* CuGaF6 (space group R-3, No. 148): DFT (r2SCAN) calculated band gap 2.0 eV
* NbSe2Cl2 (space group P-1): hybrid DFT (HSE06) calculated band gap 1.9 eV
* CrSeI (space group F-43m, No. 216): hybrid DFT (HSE06) calculated band gap 1.4 eV
* Hf2B2H (space group P-6m2, No. 187): rev-vdW-DF2 calculated band gap 0.0 eV
* BeGa2Te4 (space group I-4): r²SCAN+rVV10 calculated band gap 1.2 eV
* W2MoS6 (space group Cm, No. 8): hybrid DFT (HSE06) calculated band gap 1.5 eV
* CuBe2BS4 (space group P-421m, No. 113): hybrid DFT (HSE06) calculated band gap 3.4 eV
* LiNbWO6 (space group R3): hybrid DFT (HSE06) calculated band gap 4.5 eV
* caesium dibromochloride (space group P2/m, No. 10): hybrid DFT (HSE06) calculated band gap 3.1 eV
* Y2Ti3MoO12 (space group P-1, No. 2): hybrid DFT (HSE06) calculated band gap 3.5 eV
* Zn3WN4 (space group Pmn21, No. 31): hybrid DFT (HSE06) calculated band gap 3.9 eV [experimental value: band gap 4.0 eV (powder, diffuse reflectance)]
* Cs2PdSe2 (space group Immm, No. 71): hybrid DFT (HSE06) calculated band gap 1.9 eV